Computed values

Experiment gives TmAu (Pm-3m) a volume of 21.73 Å³/atom (diffraction). We ran MS2 on B2 TmAu and found that its atomic volume is 21.4 Å³/atom. Experimentally, Y3Ga5O12 (Ia-3d) has a volume of 11.55 Å³/atom (diffraction). We ran PBEsol, at 300 K with vibrations, on the crystal relaxed again in that on YGG (Y3Ga5O12) and found that its atomic volume is 11.7 Å³/atom. As measured, TmCd (Pm-3m) has a volume of 24.21 Å³/atom (diffraction). When CsCl-type TmCd [Pm-3m] is calculated with DFT-r2SCAN, the atomic volume is 24.7 Å³/atom. In experiments on Cs2NaBiCl6 (Fm-3m), the volume is 31.87 Å³/atom (298 K, diffraction). When double perovskite Cs2NaBiCl6 is calculated with DFT-r2SCAN, the atomic volume is 32.2 Å³/atom. Experiment gives B2S3 (P21/c) a volume of 20.04 Å³/atom (diffraction). We ran r²SCANh on monoclinic B2S3 [P21/c, #14] and found that its atomic volume is 21.3 Å³/atom. In experiments on HfMo2 (Fd-3m), the volume is 17.97 Å³/atom (diffraction). When cubic Laves phase HfMo2 is calculated with DFT-PBEsol, the atomic volume is 17.5 Å³/atom. In experiments on Bi2O3 (P21/c), the volume is 16.47 Å³/atom (diffraction). We ran DFT-r2SCAN on bismite (Bi2O3) and found that its atomic volume is 16.7 Å³/atom. As measured, LiOH (P4/nmm) has a volume of 9.08 Å³/atom (diffraction). We ran vdW-DF-cx on LiOH [P4/nmm, #129] and found that its atomic volume is 9.2 Å³/atom. Experiment gives CsGdHgSe3 (Cmcm) a volume of 31.44 Å³/atom (153 K, diffraction). We ran DFT (LDA) on CsGdHgSe3 [Cmcm, #63] and found that its atomic volume is 29.2 Å³/atom. As measured, AgInSe2 (I-42d) has a volume of 27.27 Å³/atom (diffraction). We ran B3LYP on chalcopyrite AgInSe2 [I-42d] and found that its atomic volume is 29.8 Å³/atom. Measurements on Na2Ti2Sb2O (I4/mmm) find a volume of 20.40 Å³/atom (diffraction). When Na2Ti2Sb2O [I4/mmm] is calculated with LAK, the atomic volume is 20.9 Å³/atom. As measured, NiO (Fm-3m) has a volume of 9.08 Å³/atom (diffraction). We ran B3LYP on rock salt NiO and found that its atomic volume is 9.4 Å³/atom. When L12 FePd3 is calculated with HSE06+D3, the atomic volume is 13.8 Å³/atom. Experimentally, YRh (Pm-3m) has a volume of 19.77 Å³/atom (diffraction). When CsCl-type YRh is calculated with B3LYP, the atomic volume is 20.6 Å³/atom. We ran DFT-PBEsol on Nb2AlC MAX phase [P63/mmc] and found that its atomic volume is 14.3 Å³/atom. Measurements on MnSO4 (Cmcm) find a volume of 12.09 Å³/atom (diffraction). We ran revTPSS on alpha-MnSO4 and found that its atomic volume is 12.3 Å³/atom. In experiments on Ba(IO3)2·H2O (C2/c), the volume is 14.91 Å³/atom (diffraction). When Ba(IO3)2·H2O [C2/c, #15] is calculated with r²SCAN0, the atomic volume is 14.8 Å³/atom. Experiment gives CrSi2 (P6222) a volume of 12.02 Å³/atom (diffraction). We ran PBE0 on C40 CrSi2 [P6222] and found that its atomic volume is 11.4 Å³/atom. When KClO3 (P21/m) is measured, the volume is 17.05 Å³/atom (diffraction). When monoclinic KClO3 is calculated with PBE0, the atomic volume is 18.1 Å³/atom. Measurements on FeTiO3 (R-3) find a volume of 10.53 Å³/atom (diffraction). When ilmenite FeTiO3 [R-3] is calculated with rev-vdW-DF2, the atomic volume is 10.3 Å³/atom. When MoBr3 (Pmmn) is measured, the volume is 28.53 Å³/atom (diffraction). We ran DFT-r2SCAN on MoBr3 [Pmmn] and found that its atomic volume is 31.3 Å³/atom. Experimentally, Fe3Pt (Pm-3m) has a volume of 14.49 Å³/atom (diffraction). We ran revTPSS on L12 Fe3Pt [Pm-3m] and found that its atomic volume is 12.5 Å³/atom. As measured, Rh (Fm-3m) has a volume of 13.75 Å³/atom (diffraction). We ran BLYP on Rh and found that its atomic volume is 14.8 Å³/atom. When NaVO3 (Cc) is measured, the volume is 13.74 Å³/atom (diffraction). When α-NaVO3 is calculated with PBE+U, the atomic volume is 14.9 Å³/atom. In the lab, AlAs (F-43m) shows a volume of 22.67 Å³/atom (diffraction). We ran AFQMC on AlAs (based on the r2SCAN crystal structure) (remark: in a supercell of 8 atoms, carried to the infinite crystal by the RPA) and found that its atomic volume is 22.9 Å³/atom. When BaTiO3 (Pm-3m) is measured, the volume is 12.89 Å³/atom (diffraction). When cubic BaTiO3 is calculated with PET-OMat (a learned potential that was trained on PBE), at its own relaxed structure and not DFT's, the atomic volume is 13.1 Å³/atom. In experiments on Rb2CuCl4 (Cmce), the volume is 28.70 Å³/atom (diffraction). When Rb2CuCl4 [Cmce, #64] is calculated with revTPSS, the atomic volume is 29.0 Å³/atom. When HfRh3 (Pm-3m) is measured, the volume is 14.96 Å³/atom (diffraction). We ran optB86b-vdW on Cu3Au-type HfRh3 and found that its atomic volume is 15.0 Å³/atom. In experiments on Hf2Au (I4/mmm), the volume is 20.19 Å³/atom (diffraction). We ran r²SCANh on Hf2Au [I4/mmm, #139] and found that its atomic volume is 20.3 Å³/atom. We ran revTPSS on La5Ge3 [P63/mcm, #193] and found that its atomic volume is 29.7 Å³/atom. Measurements on Dy4GaSbS9 (Aea2) find a volume of 21.73 Å³/atom (293 K, diffraction). When Dy4GaSbS9 [Aea2, #41] is calculated with DFT-r2SCAN, the atomic volume is 21.9 Å³/atom. We ran optB86b-vdW on SrCu2O2 [I41/amd, #141] and found that its atomic volume is 14.6 Å³/atom.